First-principles data

Compound, Symmetry, Case, Method, Remark, Result, measured
orthorhombic niobium(V) oxide (Nb2O5), "Pmmn, No. 59", under biaxial strain of +1.2% in the (001) plane, SevenNet-l3i5 (machine-learned potential), -, strain energy per atom 4.944 meV per atom; average in-plane stress (σxx + σyy)/2 (tensile > 0) 4.463 GPa, -
gamma′-Ni3Ga, -, -, AM05, doubtful: it includes the strain energy of another functional's geometry, enthalpy of formation -0.33 eV atom⁻¹, -
tetragonal CaMgSn2, "P4/mmm, No. 123", -, PET-OMat-S (machine-learned potential), -, GH 18.44 GPa; VRH Young's modulus 47.67 GPa; elastic stiffness c11 59.34 GPa; elastic stiffness c12 26.67 GPa; elastic stiffness c13 26.54 GPa; elastic stiffness c33 67.13 GPa, -
Ba, Im-3m, -, PBEsol, -, B0 9 GPa, "bulk modulus = 10.3 GPa (bcc, 298 K, annealed)"
orthorhombic Hg2PbSnS4, "Cmmm, No. 65", -, r2SCAN+SOC, doubtful: it includes the strain energy of another functional's geometry, enthalpy of formation -0.29 eV atom⁻¹, -
tetragonal La2NiCdSb4, "P-4m2, No. 115", -, PET-OMat-S (machine-learned potential), -, volume 26.2 Å3/atom, -
triclinic Ge6STe5, "P1, No. 1", under biaxial strain of +1% in the (001) plane, PBEsol, -, volume 25.4 Å3/atom, -
SO2, P41212, -, PBEsol, doubtful, c-axis lattice parameter 7.185 angstrom; average distance from the S site to its 4 nearest neighbors 2.056 angstrom, -
monoclinic Ni3CdGe4O8, "Pm, No. 6", -, optB88-vdW, not the ground state, N(E) within ~0.4 eV of EF 0.344 states/eV per atom; spin polarisation in the vicinity of the Fermi level -64.28 %; largest on-site spin moment 1.574 μ_B, -
orthorhombic CaV2As2O10, "Fdd2, No. 43", -, r2SCAN, -, largest on-site spin moment 1.080 μ_B, -
Nb2V2CN3, Imm2, -1.5% uniaxial strain along [001], PET-MAD-S 1.6 (machine-learned potential), -, "strain energy per atom 3.858 meV per atom; σ (uniaxial, tension positive) -8.135 GPa", -
orthorhombic SiGe, "Pmm2, No. 25", -, GFN1-xTB (tight binding), without LO-TO splitting, highest phonon wavenumber at q = 0 (without LO–TO splitting) 426 cm^-1, "Si0.5Ge0.5 (diamond-type random alloy, Fd-3m): highest zone-centre phonon = 490 cm⁻¹ (film, 300 K, Raman scattering)"
AuAgIn2Sn6, C2, -, revPBE, -, N(E) within ~0.2 eV of EF 0.401 states/eV per atom, -
NbW2MoSi8, Cmmm, -, SCAN, -, calculated VBM–CBM gap 0.00 eV, -
InGaSeTe, R3m, +3% biaxial strain in the (0001) plane, PBE+D3(BJ), -, unit-cell parameter a 4.181 angstrom; c-axis lattice parameter 24.30 angstrom; crystallographic density Dx 5.295 g/cm³; average nearest-neighbour interatomic distance 2.667 angstrom; minimum distance from Se to its nearest neighbors 2.698 angstrom; largest Se–ligand distance in the first coordination shell 2.698 angstrom, -
Cd3Co3B4O12, R3, -, PBE+U, -, largest on-site spin moment 2.720 μ_B, -
monoclinic WMoS2Se2, "Pm, No. 6", -, LDA, -, calculated VBM–CBM gap 0.68 eV, "WMoS2Se2 (alloy, P63/mmc): optical gap = 1.74 eV (nanostructure, UV-Vis absorbance)"
cubic Fe5Co3, "Im-3m, No. 229", under biaxial strain of +1.5% in the (111) plane, PBEsol, -, N(E) within ~0.2 eV of EF 0.470 states/eV per atom; spin polarisation in the vicinity of the Fermi level -31.67 %; largest on-site spin moment 2.675 μ_B; strain energy per atom 6.560 meV per atom; average in-plane stress (σxx + σyy)/2 (tensile > 0) 6.626 GPa, -
LaScHf2O7, C2, -, optB88-vdW, -, electron effective mass m* 0.53 mₑ, -
rutile SnO2, P42/mnm, at 6 GPa, PBE0@PBE, -, calculated minimum vertical band gap 3.427 eV, "SnO2 (P42/mnm) at ambient pressure: band gap = 3.6 eV (300 K, optical)"
tetragonal W7Mo, "P-4m2, No. 115", -, r2SCAN, doubtful, N(E) within ~0.2 eV of EF 0.346 states/eV per atom, -
Na3PaF8, I4/mmm, "+2.4% uniaxial strain along [001], other dimensions held", PBEsol, -, ε(0) 7.3, -
hexagonal MnNiP, "P-62m, No. 189", under biaxial strain of -3.6% in the (0001) plane, LDA, -, net spin moment 0.00 μB per atom, -
CuGaSSe, Pmm2, on the lattice of CuInSSe, HSE03, -, calculated minimum vertical band gap 0.606 eV, unstrained CuGaSSe (I-42d): optical gap = 1.92 eV (absorption)
ScAl5N6, P3m1, -, LDA, -, electron effective mass m* 0.96 mₑ, -
cubic cobalt (Co), "Im-3m, No. 229", -, r2SCAN, -, net spin moment 1.92 μB per atom, saturation moment per atom = 1.41 μB (bcc)
trigonal HgZnS2, "P3m1, No. 156", -, PBEsol, -, elastic stiffness c13 47.88 GPa; elastic stiffness c33 127.9 GPa; elastic stiffness c44 19.81 GPa, -
orthorhombic NbMo2Si6, "C222, No. 21", -, PBE, -, crystallographic density Dx 5.998 g/cm³; average nearest-neighbour interatomic distance 2.559 angstrom; unit-cell parameter a 4.712 angstrom; unit-cell edge length b 8.105 angstrom; c-axis lattice parameter 6.572 angstrom; average distance from the Mo site to its 10 nearest neighbors 2.659 angstrom, -
trigonal Hg4S2SeTe, "P3m1, No. 156", -, Stillinger-Weber (force field), -, volume 27.7 Å3/atom, -
HfNbCSi, R3m, -, r2SCAN, -, unit-cell parameter a 3.237 angstrom; c-axis lattice parameter 19.55 angstrom; crystallographic density Dx 8.745 g/cm³; average nearest-neighbour interatomic distance 2.350 angstrom, -
monoclinic SnGeSi2O8, "C2, No. 5", -, MACE-MPA-0+D3(BJ) (machine-learned potential), -, volume 15.2 Å3/atom, -
orthorhombic Ba3B2As4, "P2_12_12_1, No. 19", under 2 GPa, r2SCAN, -, directionally averaged hole effective mass (harmonic mean) 1.734 mₑ, -